Task: estimate the DFT (PBEsol) result for a neutral O vacancy defect (next to 1 Nb and 1 Sn) in Ba2NbSnO6 in P4/mmm, tetragonal (30-atom simulation cell) (remark: doubtful).
Answer: density of states within about 0.4 eV of the Fermi level 0.232 states/eV per atom

Q: What does DFT (r2SCAN) give for RuB2 in Pmmn?
A: The lattice constant a is 2.871 Å, the lattice constant b is 4.646 Å and the lattice constant c is 4.039 Å.
Measurements on it find a = 2.865 Å (neutron powder diffraction, on the paper's own axes).

Q: What does PBE+D3(BJ) give for a sheet of Sc2BiSbSe4Te2 in Cm, monoclinic (layer count 1)?
A: The hole mass (harmonic mean over directions) is 0.410 m_e.

Q: What does DFT (r2SCAN) give for Zn-site Mn (site 1 of 3) in MgZn3O4 in Cm, monoclinic (biaxial ε∥ = -2.4% on (11-20), doping level 1/12)?
A: The substitution energy is -0.4 eV.

Task: estimate the DFT (r2SCAN) result for the (0001) surface of Ti3N2 in R-3c (4.8 Å film).
Answer: computed band gap 0.0 eV

Task: estimate the DFT (PBE) result for a (11-20)-oriented Cd2SSe surface in P3m1, trigonal (6.4 Å thick film).
Answer: ionization energy 5.9 eV

Task: estimate the DFT (PBEsol) result for yttrium orthoniobate (YNbO4) in P2_1, monoclinic.
Answer: bulk modulus 150 GPa

Task: estimate the PBE+D3(BJ) result for CuSbPCl in P3m1, trigonal.
Answer: lattice constant a 3.723 Å, lattice constant c 6.801 Å, density 5.120 g/cm³, mean distance to the nearest neighbour 2.545 Å and mean spacing of the layers 6.801 Å

Q: What does DFT (r2SCAN) give for Pt substituting for Ni in NiSi2 in Fm-3m (1 in 8) (remark: doubtful: it includes the strain energy of another functional's geometry)?
A: The substitution energy is 0.1 eV.

Task: estimate the PET-OMat-S (machine-learned potential) result for Li4C2P3N in Amm2, orthorhombic.
Answer: shear modulus (Hill average) 6.51 GPa, Young's modulus (Hill average) 17.88 GPa, highest zone-centre vibration of the computed cell 1828 cm⁻¹, energy of mixing from Li2CN2 and Li2CP2 in the I4/mmm structure 25.25 meV/atom, Poisson's ratio (Hill average) 0.372 and longitudinal speed of sound in a polycrystal 5.022 km/s

Task: estimate the rev-vdW-DF2 result for Pt-site Nb in 1T-platinum(IV) selenide in P-3m1, trigonal (biaxial ε∥ = +1.5% on (0001), doping level 1/9).
Answer: density of states within about 0.4 eV of the Fermi level 0.343 states/eV per atom

Task: estimate the DFT (r2SCAN) result for MgCdO2 in Pm, monoclinic.
Answer: electron effective mass 0.25 electron masses

Q: What does r2SCAN+D4 give for a (11-20)-oriented layered alpha-lithium metaaluminate surface (4.2 Å thick film) (remark: doubtful: it includes the strain energy of another functional's geometry)?
A: The surface energy is 2.6 J/m².

Q: What does DFT (PBEsol) give for a sheet of ScNbS4 in P2/m (3 layers)?
A: The work function is 6.2 eV.

Q: What does DFT-LDA give for Ga substituting for Hg (site 2 of 2) in CdHg3Se4 in P-42m (under -0.5% of biaxial strain in the (001) plane, 1 in 12)?
A: The computed gap between filled and empty levels is 0.000 eV.

Q: What does GFN1-xTB (tight binding) give for Si6C5Ge in Cm, monoclinic?
A: The density of states within about 0.4 eV of the Fermi level is 0.090 states/eV per atom.

Task: estimate the PET-OMat-S (machine-learned potential) result for a neutral Si vacancy defect (next to 4 Co) in Co2NiSi6 in P-3m1, trigonal (36-atom cell, chemical potentials of the pure elements).
Answer: formation energy 2.2 eV

Q: What does DFT (PBEsol) give for Co-site Cu (site 1 of 2) in IrCo2NiAl4 in Pmmm, orthorhombic (12.5% Cu-doped)?
A: The lattice constant a is 2.900 Å, the lattice constant b is 5.757 Å, the lattice constant c is 5.787 Å, the mean distance from the doped site to its 8 nearest neighbours is 2.475 Å and the change in volume per atom is 0.785 %.

Q: What does hybrid DFT (HSE06) give for I substituting for Te (site 1 of 3) in a sheet of Sb4S3Te3 (1 in 6) (remark: doubtful)?
A: The work function is 5.0 eV.

Task: estimate the DFT-LDA result for a sheet of TiSn2S6 in C2/m, monoclinic (layer count 1).
Answer: cleavage energy 0.3 J/m²

Task: estimate the DFT (r2SCAN) result for HfTaNbC3 in Imm2, orthorhombic.
Answer: density of states within about 0.4 eV of the Fermi level 0.274 states/eV per atom

Task: estimate the DFT (r2SCAN) result for Ga2Al3Sb5 in Cm, monoclinic.
Answer: lattice constant a 7.553 Å, lattice constant b 4.362 Å and lattice constant c 17.95 Å

Task: estimate the PBE+D3(BJ) result for a sheet of Ga3Se2S in Cm (1 layer).
Answer: formation energy -0.6 eV per atom

Task: estimate the HSE06@PBE result for a (11-20)-oriented CdZnS2 surface in P3m1, trigonal (7.9 Å thick film).
Answer: electron affinity 3.7 eV

Q: What does PW91 give for NaNCO in Cm, monoclinic?
A: The computed band gap is 4.5 eV.

Q: What does DFT (r2SCAN) give for Al3PAs2 in Cm, monoclinic?
A: The formation energy is -0.7 eV per atom.

Task: estimate the MACE-MPA-0 (machine-learned potential) result for a sheet of PtSSe in P2_1/m, monoclinic (layer count 1) (remark: doubtful: it includes the strain energy of another functional's geometry).
Answer: formation energy -0.3 eV per atom

Task: estimate the DFT (PBE) result for a (10-10)-oriented 4H-carborundum surface (8.0-Å-thick slab passivated with hydrogen).
Answer: electron affinity 2.3 eV

Q: What does DFT (r2SCAN) give for cubic barium zirconium oxide in Pm-3m, cubic?
A: The computed widest gap near the Fermi level is 3.715 eV and the computed gap between filled and empty levels is 3.715 eV.
Measurements on it find a band gap of 5.3 eV (cubic perovskite).

Task: estimate the RPBE result for a (100) film of vanadium(IV) oxide (VO2) (roughly 9 angstroms thick).
Answer: computed band gap 0.0 eV

Task: estimate the PET-OMat-S (machine-learned potential) result for the (100) surface of Co6Pd in C2/m (11.7 Å film).
Answer: surface energy 2.5 J/m²

Q: What does DFT (PBE) give for HfZrAl in Ima2, orthorhombic?
A: The bulk modulus is 104 GPa.